Simulation summary

formula  symmetry  case  method  remark  result  expt.
Bi2O6Te  No. 64  -  DD-r²SCANH  -  calculated bandgap 3.19 eV  -
CFe2Ga  No. 187  -1% (10-10) biaxial strain  HSE  -  net spin moment 0.00 Bohr magnetons per atom  -
Ge2S3Se  -  sheet  HSE  -  electron band mass 0.27 m_e  -
As4O7Se  No. 2  -  r²SCAN-L  -  calculated direct gap E_g,dir 2.326 eV  -
Mn2Ni4PdPt  No. 47  +0.75% (001) biaxial strain  HSE  -  V/N 13.3 A^3/atom  -
titanium(IV) oxide  No. 152  -  GW (G0W0@PBE)  -  calculated bandgap 5.69 eV  TiO2 (anatase, I41/amd): band gap 3.2 eV
Ca2TiBiSe6  R-3  -  HSE  doubtful: it includes the strain energy of another functional's geometry  formation energy -1.14 eV per atom  -
GaMnNi2  No. 123  -  r²SCAN  not the ground state; doubtful: it includes the strain energy of another functional's geometry  formation energy -0.32 eV per atom  GaMnNi2 (Fm-3m): formation enthalpy -119 kJ/mol (give or take 0.04, by high-temperature direct reaction calorimetry)
AsB4P3  No. 121  ε = -3% along [001], all other strain components zero  GGA-PBEsol  -  strain energy per atom 11.45 meV per atom; uniaxial stress σ (positive in tension) -10.13 GPa  -
LuPdSn2  P4/nmm  -  PET-OMat-S (machine-learned potential)  -  elastic stiffness coefficient c44 26.44 GPa; Voigt-Reuss-Hill Poisson ratio ν_VRH 0.325; polycrystalline longitudinal sound velocity 3.264 km/s; shear sound speed (polycrystalline) 1.662 km/s; elastic Debye temperature θ_D 196.2 K  -
Cd5HgSTe5  No. 25  -  r²SCAN  -  photon energy at which the absorption coefficient reaches 10 μm⁻¹ 2.119 eV; reflectance at 589 nm 28.27 %; real part of the complex refractive index at 589 nm 3.199; k at 589 nm 0.454; real part of the complex refractive index at 193 nm 1.752; k at 193 nm 2.209  -
HfSn2TiS8  C2/m  -  r²SCAN  -  V/N 22.7 A^3/atom  -
STeZn2  No. 122  -  GGA-PBEsol  -  G_VRH 28.81 GPa; Hill-averaged Young's modulus 74.92 GPa; elastic stiffness coefficient c11 86.77 GPa; elastic stiffness coefficient c12 49.53 GPa; elastic stiffness coefficient c13 50.84 GPa  -
cubic bismuth tin oxide  -  -2% (110) biaxial strain  r²SCAN  -  V/N 13.4 A^3/atom  -
Bi2Ga7P2Sb3  No. 160  under an applied pressure of 2 GPa  r²SCAN  -  volumetric change -3.286 %  -
ReMo3O12  Im-3m  -  GGA-PBEsol  -  formation energy -1.90 eV per atom  -